Computed values

* HfTeSe (P3m1): optB86b-vdW calculated electronic band gap 0.00 eV
* Be₂PoTe (R3m): r²SCAN+rVV10 atomic volume 23.7 Å³/atom
* Zr₂P₃Te (P4mm): r2SCAN meta-GGA ΔEf -0.98 eV per atom
* PbO2 (P42/nmc): HSE06+D3 calculated minimum direct band gap 0.96 eV, calculated density 10.60 g/cm³, signed distance to the hull of all other phases (positive above) 60 meV/atom; vs experimental value: PbO2 (plattnerite, P42/mnm): density 9.375 g/cm³ (given as specific gravity)
* CuGaO₂ (dopant: Mg, doping density: 10^18.5/cm³, growth: 1100 °C at anion share 0.8 and Cu share 0.5): VASP (PBEsol) decimal logarithm of the hole number density per cubic centimetre 20.44
* fcc Co, no spin: r2SCAN meta-GGA ΔEf 0.50 eV per atom; vs experimental value: Co (face-centered cubic, Fm-3m): formation enthalpy 0.11 kcal/mol (298 K, relative to hexagonal Co)
* Si: the Si(001) surface with 2 Cl and 1 Si added, structure b8b3fd: our DFT code (PBEsol) energy relative to the starting structure -0.32 eV
* Al2O3: the α-Al2O3(0001) surface with 2 Cl and 2 H added, structure e4e931: our DFT code (PBEsol) energy relative to the starting structure 0.10 eV
* Si-doped HfO₂ (isolated dopant, Δμ(O) = −2 eV): our DFT code (r²SCAN, Freysoldt) relaxation energy of the first added electron 2.04 eV, optical detrapping energy of the first captured electron 2.46 eV, correlation energy (U) 0.328 eV, E_bind 0.000 eV
* MgHgGeS4 (I-4): HSE06 hybrid DFT calculated minimum direct band gap 2.67 eV
* CuSbF6 (R-3): r2SCAN meta-GGA net spin moment 0.00 μ_B/atom
* (001) Co₂ThSi₂ surface (I4/mmm): r2SCAN meta-GGA (remark: on the Th side of (001), nearest to Si and Th) r2SCAN final-state (FS) energy of CH₄ split into neighbouring adsorbates 0.16 eV
* GaP doped to 10^16.9 cm⁻³ with magnesium and grown at 800 °C with the anion chemical potential a fraction 0.5 of the way from the anion-poor to the anion-rich limit: HSE (33% exact exchange) with charged-cell correction acceptor transition level relative to the VBM 0.0392 eV
* Nb₂CAs MAX phase (P6₃/mmc), hydrogen interstitial (Hᵢ): r2SCAN meta-GGA binding energy of a single interstitial H atom -1.52 eV, volume occupied by a single inserted H atom 1.8 Å^3, ΔM_tot of the cell on adding one H atom 0.00 μB
* ThSi₂PoO₈ (I4̄m2): r2SCAN meta-GGA stabilisation energy of the self-trapped hole relative to the delocalised hole 0.67 eV, separation between the STH level and the top of the valence band 2.04 eV
* FeAmC₂ (Amm2): r2SCAN meta-GGA calculated density 10.23 g/cm³, signed distance to the hull of all other phases (positive above) 21 meV/atom, energy of cohesion 5.63 eV per atom, D(EF) 0.40 per eV per atom
* BePt (Cmcm): DFT (PBE) calculated density 14.55 g/cm³, signed distance to the hull of all other phases (positive above) 64 meV/atom, energy of cohesion 5.31 eV per atom, D(EF) 0.28 per eV per atom
* Th₃KAs₄ (R3̄m): r2SCAN meta-GGA calculated density 7.21 g/cm³, signed distance to the hull of all other phases (positive above) -10 meV/atom, energy of cohesion 5.16 eV per atom, D(EF) 0.28 per eV per atom
* rhombohedral AlLaO₃: G₀W₀@r²SCAN lowest direct r2SCAN+G0W0 bandgap 6.05 eV, energy difference between the lowest direct and fundamental quasiparticle gaps (G₀W₀, r²SCAN starting point) 0.09 eV; vs experimental value: band gap 5.6 eV (perovskite)
* orthorhombic GeS (Pnma): HSE06 hybrid DFT calculated minimum direct band gap 1.77 eV; vs experimental value: smallest direct gap 1.7 eV (single crystal, 20 K, photoreflectance)
* ordered Sc₀.₅Ga₀.₅N (R3m): HSE06+D3 calculated minimum direct band gap 3.56 eV, calculated density 4.71 g/cm³
* GaNi (P6/mmm): r2SCAN meta-GGA net spin moment 0.00 μ_B/atom
* (110) B2 RuHf surface: DFT (PBE) surface energy σ 2.29 J m-2
* CdTlCl₃ (Cmcm), sodium dopant on a cadmium site (Na_{Cd}): the study of a defect (r²SCAN+rVV10, against HSE06's band edges, with one trapped carrier's self-interaction removed) defect formation energy E_f (EF at midgap, most favorable chemical potentials) -0.38 eV